First-principles data

In the lab, unstrained NaNO3 (nitratine, R-3c) shows a = 5.072 Å. In the lab, unstrained NaNO3 (soda niter, R-3c) shows a density of 2.261 g/cm³ (from X-ray cell). PBEsol gives nitratine (NaNO3) [R-3c] (biaxially strained by +1.2% in the (0001) plane) a lattice parameter a of 5.174 angstrom, a c of 16.22 angstrom, a mass density of 2.252 g cm⁻³, an average distance from each atom to its closest neighbor of 1.491 angstrom, a distance from oxygen to the closest atom in its first coordination shell of 1.262 angstrom and a longest O–neighbour distance in the first coordination sphere of 1.262 angstrom. PBEsol predicts that HfSnO4 [Cmmm] (+2.4% biaxial strain in the (001) plane) has a lattice parameter a of 6.936 angstrom, a b-axis lattice constant of 6.989 angstrom, a c of 3.149 angstrom, a mass density of 7.857 g cm⁻³, an average distance from each atom to its closest neighbor of 2.078 angstrom and a distance from tin to the closest atom in its first coordination shell of 2.085 angstrom. When unstrained Ga1 Mn1 Pt1 (P63/mmc) is measured, a = 4.328, c = 5.576 Å (diffraction). PBEsol gives Ga1 Mn1 Pt1 [P63/mmc] (uniaxial strain ε = -0.5% along [1-100]) a lattice parameter a of 4.283 angstrom, a c of 5.338 angstrom, a mass density of 12.47 g cm⁻³, an average distance from each atom to its closest neighbor of 2.539 angstrom, a distance from manganese to the closest atom in its first coordination shell of 2.669 angstrom and a longest Mn–neighbour distance in the first coordination sphere of 2.822 angstrom. r²SCAN gives C2 Ta1 W1 [C2/m] a lattice parameter a of 10.37 angstrom, a b-axis lattice constant of 3.119 angstrom, a c of 8.840 angstrom, a mass density of 14.92 g cm⁻³, an average distance from each atom to its closest neighbor of 2.166 angstrom and a β (conventional cell) of 114.8 °. r²SCAN predicts that Ti2IrNiSi2 [Pmn21] (+1.5% biaxial strain in the (100) plane) has a lattice parameter a of 3.677 angstrom, a b-axis lattice constant of 6.312 angstrom, a c of 7.237 angstrom, a mass density of 7.963 g cm⁻³, an average distance from each atom to its closest neighbor of 2.442 angstrom and a distance from iridium to the closest atom in its first coordination shell of 2.349 angstrom. rev-vdW-DF2 predicts that Ge4 S2 Se1 Te1 [Pm] has a lattice parameter a of 4.460 angstrom, a b-axis lattice constant of 3.867 angstrom, a c of 21.97 angstrom, a mass density of 4.919 g cm⁻³, an average distance from each atom to its closest neighbor of 2.518 angstrom and a β (conventional cell) of 90.36 °. rVV10 gives Ta2Re2SeTe7 [P3m1] a lattice parameter a of 3.692 angstrom, a c of 27.26 angstrom, a mass density of 8.805 g cm⁻³ and an average distance from each atom to its closest neighbor of 2.757 angstrom. r²SCAN gives GeSc2Se2Te2 [I-4m2] (-1% biaxial strain in the (001) plane) a lattice parameter a of 5.725 angstrom, a c of 11.01 angstrom, a mass density of 5.298 g cm⁻³, an average distance from each atom to its closest neighbor of 2.783 angstrom, a distance from tellurium to the closest atom in its first coordination shell of 2.865 angstrom and a longest Te–neighbour distance in the first coordination sphere of 2.875 angstrom. PBEsol gives Sc3In2N5 [R-3m] a lattice parameter a of 3.234 angstrom, a c of 38.91 angstrom, a mass density of 6.143 g cm⁻³ and an average distance from each atom to its closest neighbor of 2.255 angstrom. PBE gives Co1 Cu1 Ge2 [Pmn21] a lattice parameter a of 3.531 angstrom, a b-axis lattice constant of 5.422 angstrom, a c of 5.916 angstrom, a mass density of 7.851 g cm⁻³ and an average distance from each atom to its closest neighbor of 2.379 angstrom. PBE+D3(BJ) predicts that Cd1 I1 Sb1 Sn1 [Pmmn] (under 1 GPa) has a lattice parameter a of 4.193 angstrom, a b-axis lattice constant of 4.262 angstrom, a c of 13.05 angstrom, a mass density of 6.834 g cm⁻³, an average distance from each atom to its closest neighbor of 3.049 angstrom and a distance from tin to the closest atom in its first coordination shell of 3.082 angstrom. Experimentally, ZrMo2O8 (C2/c) has a = 11.433, b = 7.935, c = 7.46 Å (single crystal, single-crystal diffraction, on the paper's own axes) and a density of 4.771 g/cm³ (monoclinic, powder, X-ray density, X-ray diffraction). PBE predicts that monoclinic ZrMo2O8 [C2/c] has a lattice parameter a of 11.44 angstrom, a b-axis lattice constant of 8.089 angstrom, a c of 7.557 angstrom, a mass density of 4.625 g cm⁻³, an average distance from each atom to its closest neighbor of 1.835 angstrom and a β (conventional cell) of 122.4 °. As measured, unstrained YNi5 (CaCu5 type, P6/mmm) has a = 4.879 Å (powder, 293 K, X-ray diffraction). As measured, unstrained YNi5 (CaCu5 type, P6/mmm) has a density of 7.76 g/cm³ (X-ray density from lattice constants). PBEsol predicts that YNi5 [P6/mmm] (+1% biaxial strain in the (0001) plane) has a lattice parameter a of 4.857 angstrom, a c of 3.873 angstrom, a mass density of 8.025 g cm⁻³, an average distance from each atom to its closest neighbor of 2.460 angstrom, a distance from yttrium to the closest atom in its first coordination shell of 2.804 angstrom and a longest Y–neighbour distance in the first coordination sphere of 3.106 angstrom. Measurements on As2 Ge2 Te5 (trigonal, P-3m1) at ambient pressure find a = 4.084, c = 17.01 Å and a density of 6.3 g/cm³ (X-ray density). rev-vdW-DF2 gives As2 Ge2 Te5 [P-3m1] (under 1 GPa) a lattice parameter a of 4.128 angstrom, a c of 16.46 angstrom, a mass density of 6.378 g cm⁻³, an average distance from each atom to its closest neighbor of 2.903 angstrom, a distance from germanium to the closest atom in its first coordination shell of 2.942 angstrom and a longest Ge–neighbour distance in the first coordination sphere of 2.966 angstrom. PBEsol predicts that Co1 Ge1 Ni1 Si1 [P21/m] has a lattice parameter a of 5.191 angstrom, a b-axis lattice constant of 3.238 angstrom, a c of 5.850 angstrom, a mass density of 7.374 g cm⁻³, an average distance from each atom to its closest neighbor of 2.279 angstrom and a β (conventional cell) of 90.37 °. PBEsol predicts that Al1 As3 Ga5 P3 [Cm] (uniaxial strain ε = +1% along [100]) has a lattice parameter a of 17.25 angstrom, a b-axis lattice constant of 3.917 angstrom, a c of 7.840 angstrom, a mass density of 4.467 g cm⁻³, an average distance from each atom to its closest neighbor of 2.385 angstrom and a distance from gallium to the closest atom in its first coordination shell of 2.362 angstrom.